Within Boltzmann equation in r2SCAN, rhombohedral SmZnPO (R$\bar{3}$m, No. 166) is found to have an off-diagonal share of the lattice thermal conductivity at 300 K from r2SCAN Boltzmann transport of 1.59 %, a max-to-min anisotropy ratio of the phonon thermal conductivity at 300 K from r²SCAN BTE calculations of 1.85, a lattice thermal conductivity along the least conductive direction at 300 K (r2SCAN) of 5.82 W/(m K), an average frequency-normalised phonon linewidth at 300 K (Boltzmann transport, r2SCAN) of 1.78 % and a direction-averaged lattice contribution to the thermal conductivity at 300 K from Boltzmann transport theory at the r2SCAN level of 9.12 W/(m K). Within r2SCAN, the (11$\bar{2}$0) trigonal CoCu$_{3}$Al$_{6}$ surface (P3m1, No. 156) (non-spin-polarized) is found to have an E$_{vac}$ − E$_{F}$ of 4.69 eV. Within the bands' velocities (r2SCAN, with PBEsol's spin-orbit correction), orthorhombic Sc$_{3}$HfN$_{4}$ (Cmmm, No. 65) is found to have a plasma energy ħω_p calculated with r2SCAN, including any SOC shift of 5.16 eV. orthorhombic La$_{3}$HgO$_{2}$ (Immm, No. 71) was studied in r2SCAN, where its density equals 7.69 g/cm^3, its energy relative to competing phases equals 9 meV atom⁻¹, its atomization energy per atom equals 5.24 eV atom⁻¹ and its DOS at E$_{F}$ equals 0.56 per eV per atom. The (010) surface of TaWB (Cmcm) was studied in r2SCAN, where its E$_{vac}$ − E$_{F}$ equals 5.08 eV. Within AMSET without the carriers' screening of phonons (r2SCAN's bands fitted to HSE06's, with spin-orbit coupling), rhombohedral TlYTe$_{2}$ (R$\bar{3}$m, No. 166) is found to have a relative contribution of polar optical phonons to electron scattering in the pure crystal at 900 K of 97 %, a thermoelectric power factor (PF) anisotropy ratio, best/worst axis, with electron doping optimised for the best axis (AMSET, T = 900 K) of 16.7, a peak n-type thermoelectric power factor S²σ at 900 K along the most favorable axis, from AMSET of 24.5 μW/(cm K²), an electrical conductivity at an electron concentration of 10¹⁹ cm⁻³ and 900 K (AMSET) of 10 S/cm and an AMSET-calculated mobility at 900 K for an electron concentration of 10¹⁹ cm⁻³ of 6 cm² V⁻¹ s⁻¹. Within HSE06, tetragonal BeZnGe$_{2}$Sb$_{4}$ (I$\bar{4}$2m, No. 121) is found to have a calculated VBM–CBM gap of 0.00 eV. Within r2SCAN, the (10$\bar{1}$2) trigonal LiMgIn surface (P3m1, No. 156) (remark: perhaps lowered by a distortion) is found to have a surface energy of 0.60 J/m2. Within r2SCAN+rVV10, orthorhombic HgGa$_{4}$As$_{4}$Se (Imm2, No. 44) (temperature: 300) is found to have a lattice thermal conductivity along the most conductive direction at 300 K (BTE, r2SCAN) of 6.68 W/(m K), a r2SCAN-BTE orientationally averaged lattice thermal conductivity at 300 K in the isotopically pure limit of 4.66 W/(m K), a 4-phonon to total scattering rate ratio for heat-carrying modes (phonon BTE, r2SCAN, 300 K) of 17.8 %, a mean free path above which phonons carry half of the heat at 300 K (Boltzmann transport, r²SCAN) of 30.1 nm, a r2SCAN-BTE κ$_{l}$ ∥ a at 300 K of 6.68 W/(m K) and a b-axis lattice thermal conductivity at 300 K from the Boltzmann transport equation with r2SCAN of 2.60 W/(m K). Within PBEsol, cubic Ni$_{7}$Ge (Fm$\bar{3}$m, No. 225) is found to have a volume of 10.7 Å³ per atom. B2 YIn (Pm-3m) was studied in r2SCAN, where its volume equals 26.5 Å³ per atom. In the lab, it shows a volume of 27.65 Å³/atom (diffraction). tetragonal Ag$_{2}$InGaS$_{4}$ (I$\bar{4}$, No. 82) was studied in r2SCAN, where its lattice thermal conductivity along the most conductive direction at 300 K (BTE, r2SCAN) equals 0.87 W/(m K).